Task: estimate the DFT (r2SCAN) result for the rubidium chloride RbCl (R3m, #160) (remark: without LO-TO splitting).
Answer: highest zone-center phonon frequency 154 cm⁻¹
When RbCl (Fm-3m) is measured, the highest zone-centre phonon is 118 cm⁻¹ (film, far-infrared transmission).

Q: What does rVV10 give for HfTiSe2Te2 (P3m1, #156) (-1% biaxial strain in the (0001) plane) (remark: without LO-TO splitting)?
A: The highest zone-center phonon frequency is 270 cm⁻¹.

Task: estimate the r²SCAN+D3(BJ) result for the zirconium titanium telluride ZrTiTe4 (P2/m, #10) (+1.2% biaxial strain in the (100) plane) (remark: without LO-TO splitting).
Answer: highest zone-center phonon frequency 244 cm⁻¹

Task: estimate the hybrid DFT (HSE06) result for Nb3Sc2Zn intermetallic (P4/mmm, #123) (on the lattice of Zr3Sc2Zn) (remark: without LO-TO splitting).
Answer: highest zone-center phonon frequency 187 cm⁻¹

Q: What does rVV10 give for CoSbS4 (C2/m, #12) (on the lattice of CoAsS4) (remark: without LO-TO splitting)?
A: The highest zone-center phonon frequency is 372 cm⁻¹.

Task: estimate the DFT (r2SCAN) result for Au2CaSnS3Te (Cm) (remark: without LO-TO splitting).
Answer: highest zone-center phonon frequency 368 cm⁻¹

Task: estimate the DFT (PBEsol) result for Cd3MgSe4 (I-42m) (remark: without LO-TO splitting).
Answer: highest zone-center phonon frequency 276 cm⁻¹

Q: What does SevenNet-0 (machine-learned potential) give for the tantalum niobium tungsten carbide TaNbW2C2 (Pm, #6) (remark: without LO-TO splitting)?
A: The highest zone-center phonon frequency is 616 cm⁻¹.

Q: What does DFT (LDA) give for LaAg2Al2 (I4/mmm) (remark: without LO-TO splitting)?
A: The highest zone-center phonon frequency is 351 cm⁻¹.

Q: What does DFT (PBEsol) give for the lead cadmium tin selenide PbCdSn2Se4 (P2/m, #10) (+0.75% uniaxial strain along [100]) (remark: without LO-TO splitting)?
A: The highest zone-center phonon frequency is 152 cm⁻¹.

Q: What does DFT (PBEsol) give for the barium manganese zinc fluoride BaMnZnF6 (P312, #149) (remark: without LO-TO splitting)?
A: The highest zone-center phonon frequency is 418 cm⁻¹.

Q: What does hybrid DFT (HSE06) give for tetragonal rutile SnO2 (remark: without LO-TO splitting)?
A: The highest zone-center phonon frequency is 776 cm⁻¹.
Measurements on it find a highest zone-centre phonon of 776 cm⁻¹ (rutile, single crystal, B2g, Raman).

Task: estimate the r²SCAN+D3(BJ) result for the lithium vanadium fluoride LiVF6 (C2/m, #12) (remark: without LO-TO splitting).
Answer: highest zone-center phonon frequency 692 cm⁻¹

Q: What does DFT (r2SCAN) give for NbCo5 intermetallic (Cmmm, #65) (remark: without LO-TO splitting)?
A: The highest zone-center phonon frequency is 276 cm⁻¹.

Q: What does DFT (PBEsol) give for the gallium aluminum nitride GaAl2N3 (P3m1, #156) (at 4.5 GPa) (remark: without LO-TO splitting)?
A: The highest zone-center phonon frequency is 793 cm⁻¹.

Task: estimate the DFT (r2SCAN) result for InGa6P7 (R3m) (at 4 GPa) (remark: without LO-TO splitting).
Answer: highest zone-center phonon frequency 412 cm⁻¹

Task: estimate the SevenNet-l3i5 (machine-learned potential) result for YTiNi4Ga2 (P-6m2) (remark: without LO-TO splitting).
Answer: highest zone-center phonon frequency 238 cm⁻¹

Task: estimate the DFT (r2SCAN) result for Zn3AsCl2I (Pm, #6) (on the lattice of Zn3PCl2I) (remark: without LO-TO splitting).
Answer: highest zone-center phonon frequency 303 cm⁻¹

Q: What does DFT (PBEsol) give for the barium rhenium hydride Ba2ReH7 (Cm, #8) (remark: without LO-TO splitting)?
A: The highest zone-center phonon frequency is 1999 cm⁻¹.

Q: What does DFT (r2SCAN) give for Ga2AsSb (P3m1, #156) (at 6 GPa) (remark: without LO-TO splitting)?
A: The highest zone-center phonon frequency is 283 cm⁻¹.

Task: estimate the DFT (PBEsol) result for LaPdGeP (P4/nmm) (remark: without LO-TO splitting).
Answer: highest zone-center phonon frequency 386 cm⁻¹

Q: What does MEAM (force field) give for L12 MnNi3 (+2% uniaxial strain along [110], other dimensions held) (remark: without LO-TO splitting)?
A: The highest zone-center phonon frequency is 307 cm⁻¹.

Q: What does DFT (PBEsol) give for kesterite Cu2ZnGeTe4 (-1% biaxial strain in the (001) plane) (remark: without LO-TO splitting)?
A: The highest zone-center phonon frequency is 215 cm⁻¹.

Q: What does DFT (PBEsol) give for Ta3Mo2 intermetallic (R-3m, #166) (remark: without LO-TO splitting)?
A: The highest zone-center phonon frequency is 236 cm⁻¹.

Task: estimate the r²SCAN+D3(BJ) result for RaAs2O6 (P-31m, #162) (remark: without LO-TO splitting).
Answer: highest zone-center phonon frequency 749 cm⁻¹

Task: estimate the DFT (r2SCAN) result for Zn2Ge2P2SbAs (P1, #1) (+1.6% biaxial strain in the (001) plane) (remark: without LO-TO splitting).
Answer: highest zone-center phonon frequency 358 cm⁻¹

Q: What does DFT (r2SCAN) give for FeIr2Rh (I-4m2) (remark: without LO-TO splitting)?
A: The highest zone-center phonon frequency is 214 cm⁻¹.

Q: What does DFT (r2SCAN) give for W3Zn2CdIn6 intermetallic (Fmmm, #69) (on the lattice of W3Zn2CdAl6) (remark: without LO-TO splitting)?
A: The highest zone-center phonon frequency is 284 cm⁻¹.

Task: estimate the DFT (PBEsol) result for the tantalum titanium vanadium nitride Ta2Ti2VN5 (P-6m2, #187) (remark: without LO-TO splitting).
Answer: highest zone-center phonon frequency 646 cm⁻¹

Q: What does rVV10 give for SnTeH2 (R-3m, #166) (remark: without LO-TO splitting)?
A: The highest zone-center phonon frequency is 1061 cm⁻¹.

Task: estimate the DFT (r2SCAN) result for GePbCSn (P-4m2) (remark: without LO-TO splitting).
Answer: highest zone-center phonon frequency 473 cm⁻¹

Q: What does DFT (PBEsol) give for double perovskite Ca3WO6 (+2.4% biaxial strain in the (100) plane) (remark: without LO-TO splitting)?
A: The highest zone-center phonon frequency is 777 cm⁻¹.
Experimentally, unstrained Ca3WO6 (P21/c) has a highest zone-centre phonon of 811 cm⁻¹ (powder, Raman).